DFT results

We ran hybrid DFT (HSE06) on B1 CsF and found that its formation energy is -2.70 eV atom⁻¹. As measured, CsF (Fm-3m) has a formation enthalpy of -553.4 kJ/mol, or -2.868 eV/atom (298.15 K, evaluated thermochemical data).

When cubic Cu₃N (on the r2SCAN structure) is calculated with B3LYP, the calculated E_gap is 1.44 eV. In the lab, it shows an optical gap of 1.92 eV (anti-ReO3, UV-vis absorption).

We ran MS2 on D022 TiAl₃ and found that its unit cell dimension a is 3.823 Å and its cell length c is 8.577 Å. Experimentally, it has a = 3.846, c = 8.607 Å.

We ran revTPSS on rock salt CrN (Fm3̄m, No. 225) (remark: without LO-TO splitting) and found that its top zone-centre optical mode is 556 cm^-1. As measured, CrN (Fm-3m) has a highest zone-centre phonon of 403 cm⁻¹ (film, 300 K, far-infrared ellipsometry).